First-principles data

compound	space group	system	functional	remark	result	experimental value
Li2ZrO3	Cmmm	(100) surface, 6.3 Å film	LDA	doubtful: it includes the strain energy of another functional's geometry	E_surf 1.28 J m-2	-
N3W2	P63/mmc, No. 194	boron replacing nitrogen (B_N) (3-fold site), 1 of 24 replaced	r²SCAN	doubtful: it includes the strain energy of another functional's geometry	substitution energy -4.22 eV	-
Ag2RaS4Sn	I222, No. 23	(010) face, thickness t = 14.5 Å	HSE12s	-	conduction band minimum below the vacuum level 3.95 eV	-
CaPt5Y4	P4/mmm, No. 123	-	PET-OMAD-S (machine-learned potential)	-	lowest q = 0 optical phonon frequency ν_opt (minus sign if imaginary) 32.99 cm^-1	-
Cu2PSe4	I-42m, No. 121	(101) face, thickness t = 9.7 Å	HISS	doubtful: it includes the strain energy of another functional's geometry	E_surf 0.19 J m-2	-
Ge4NiPt4Ru	Amm2, No. 38	neutral germanium-site vacancy (V_Ge) (next to 6 Pt and 1 Ru), 30-site supercell	rVV10	-	density of states N(E) averaged over approximately EF ± 0.4 eV 0.520 states/eV per atom	-
AlRh2Ta	P4/mmm, No. 123	(110) face, thickness t = 4.1 Å	BEEF-vdW	-	work function φ 4.62 eV	-
Co6Ga4LiZn	I4/mmm, No. 139	-	LDA	-	formation energy per atom -0.23 eV/atom	-
Ag2BPd6	Fm-3m, No. 225	neutral boron-site vacancy (V_B), 36-site supercell	HSE06	doubtful	density of states N(E) averaged over approximately EF ± 0.4 eV 0.386 states/eV per atom	-
CS3Sc4	I4/mmm, No. 139	-	PBEsol	without LO-TO splitting	highest Γ-point phonon frequency 518 cm^-1	-
Cu3O4Ti	P2/m, No. 10	neutral copper-site vacancy (V_Cu) (site 3 of 3), 32-site supercell	optB88-vdW	doubtful: the moment doesn't fit the electron count, so bands are partly filled on this k-mesh	total magnetization of the cell 2.58 μB; maximum local spin moment 0.536 μB	-
FeLa4NiO8	C2/m, No. 12	-	PBEsol+DMFT	-	maximum long-time d-shell magnetic moment in the paramagnetic phase 3.719 μB; largest instantaneous d-shell magnetic moment 3.760 μB	-
Ni5Ge	C2/m	(100) surface, 3.7 Å film	HSE06	-	computed energy gap 0.00 eV	-
WNiP	P-62m	-	MACE-MPA-0 (machine-learned potential)	-	cell volume per atom 12.2 Å³ per atom	-
Hf6Zr2CN7	Pmmm	neutral Hf vacancy (site 1 of 4), 32-atom cell	TM	-	density of states N(E) averaged over approximately EF ± 0.4 eV 0.250 states/eV per atom	-
Co2InNi2Sb	P-6m2, No. 187	neutral indium-site vacancy (V_In), 36-site supercell	TM	not the ground state	density of states N(E) averaged over approximately EF ± 0.4 eV 0.854 states/eV per atom; spin polarisation near the Fermi level -41.57 %; maximum local spin moment 1.371 μB	-
Mg2Cd2S3Te	Cmmm	neutral S vacancy (next to 4 Cd and 2 Mg), 32-atom cell	r²SCAN	doubtful: the average over energy may be far from the value at the Fermi level itself, and can even change the other way	density of states N(E) averaged over approximately EF ± 0.4 eV 0.031 states/eV per atom	-
Al2NbW12	I4/m, No. 87	-	r2SCAN+SOC	-	computed energy gap 0.00 eV	-
ordered GaTe0.125Se0.75S0.125	P3m1, No. 156	neutral selenium-site vacancy (V_Se) (site 5 of 6), 48-site supercell	SCAN+rVV10	-	computed largest Eg near the Fermi energy 0.320 eV; computed HOMO-LUMO energy gap ΔEHL 0.320 eV	-
Ag2Ca4GaZn	R-3m, No. 166	lithium replacing silver (Li_Ag), 1 of 8 replaced	r²SCAN	-	a 5.199 Å; c lattice constant 25.59 Å; average bond length at the dopant site (8 nearest neighbors) 3.256 Å; relative change in mean atomic volume 0.913 %	-
HRhS2	Pmn21, No. 31	-	HSE06+D3	-	a 3.524 Å; lattice parameter b 7.801 Å; c lattice constant 4.592 Å; mass density 4.421 g/cm³; mean nearest-neighbour distance 1.841 Å; average interlayer distance d 7.801 Å	-
AlAuTi	Cmcm, No. 63	-	r²SCAN	-	a 4.420 Å; lattice parameter b 7.652 Å; c lattice constant 5.753 Å; mass density 9.279 g/cm³; mean nearest-neighbour distance 2.660 Å; mean nearest-neighbour (NN) distance of aluminum for a coordination number of 11 2.816 Å	-
NbO10Ta2V	Amm2, No. 38	neutral niobium antisite on the tantalum site (Nb_Ta) (site 1 of 2), 28-atom supercell, referenced to the pure elements	PBEsol	-	E_form 0.54 eV	-
Ag2Ta3	-	thin film exposing the (110) face, thickness ≈ 7 Å	HSE06	-	work function φ 4.58 eV	-
BiPSr2Zn	P21/m, No. 11	(010) face, thickness t = 8.9 Å	N12	-	E_surf 0.68 J m-2	-
Nb4AlC2P	P-6m2	Si substituting for Al, 1 in 4	r²SCAN	-	density of states N(E) averaged over approximately EF ± 0.4 eV 0.370 states/eV per atom	-
Ca2Cl2CuO2	I4/mmm, No. 139	-	r²SCAN	-	cell volume per atom 16.1 Å³ per atom	volume = 15.99 Å³/atom (diffraction)
In2Te3	R-3c, No. 167	(10-11) face, thickness t = 12.2 Å	rMS-RPBEl	doubtful: it includes the strain energy of another functional's geometry	E_surf -0.07 J m-2	-
AgBGeO4	I-4, No. 82	(100) face, thickness t = 9.7 Å	HSE06	-	computed lowest direct bandgap 3.738 eV	-
CuInBrI3	P1	Al substituting for In, 1 in 5	HSE06	-	computed largest Eg near the Fermi energy 2.707 eV; computed HOMO-LUMO energy gap ΔEHL 2.707 eV	-
Al2Ru3Ta	P4/mmm, No. 123	-	mBEEF	-	density of states N(E) averaged over approximately EF ± 0.2 eV 0.307 states/eV per atom	-
MoPd5	Cmmm, No. 65	-	r²SCAN	-	a 3.922 Å; lattice parameter b 11.66 Å; c lattice constant 3.910 Å	-